First-principles data

| Formula | Space group | Case | Functional | Average volume per atom [A^3/atom] | experiment |
|---|---|---|---|---|---|
| Y2SeS | P4/mmm, no. 123 | - | GGA-PBEsol | 21.7 | - |
| Cu3Au-type Pt3Sc | - | - | CHGNet 0.3.0 (machine-learned potential) | 16.3 | volume = 15.45 Å³/atom (diffraction) |
| half-Heusler LiZnAs | F-43m | at 12 GPa | PET-MAD-S 1.6+D3(BJ) (machine-learned potential) | 14.4 | - |
| CaAl2Si2-type BaMg2As2 | P-3m1 | - | r²SCAN+rVV10 | 26.7 | - |
| fcc Cu | - | - | r²SCAN | 11.4 | volume = 11.81 Å³/atom (diffraction) |
| alpha-MgH2 | P42/mnm | - | GGA-PBEsol | 10.0 | volume = 10.27 Å³/atom (diffraction) |
| OsO2 | P42/mnm, no. 136 | +3% (001) biaxial strain | GGA-PBEsol | 10.9 | unstrained OsO2 (P42/mnm): volume = 10.75 Å³/atom (diffraction) |
| B2 CdCa | Pm-3m, no. 221 | - | GGA-PBE | 28.3 | - |
| antifluorite K2Te | - | +1% uniaxial deformation along [001] | WC | 44.8 | unstrained K2Te (Fm-3m): volume = 45.15 Å³/atom (diffraction) |
| LuRu | Pm-3m | - | GGA-PBEsol | 17.8 | volume = 18.45 Å³/atom (diffraction) |
| AlB2-type ScB2 | - | - | r²SCAN | 10.1 | volume = 10.08 Å³/atom (diffraction) |
| Ta2VB6 | R-3m | - | GGA-PBE | 8.8 | - |
| Li3KBr4 | Pm-3m, no. 221 | - | PBE+D3 | 25.3 | - |
| hcp Zn | - | +2.4% uniaxial deformation along [11-20] | rev-vdW-DF2 | 15.0 | unstrained Zn (P63/mmc): volume = 15.21 Å³/atom (diffraction) |
| Ni2CaAs2 | I4/mmm, no. 139 | - | GGA-PBEsol | 16.0 | - |
| β-Sn | I41/amd | - | LDA+SOC | 26.4 | volume = 27.06 Å³/atom (298 K, diffraction) |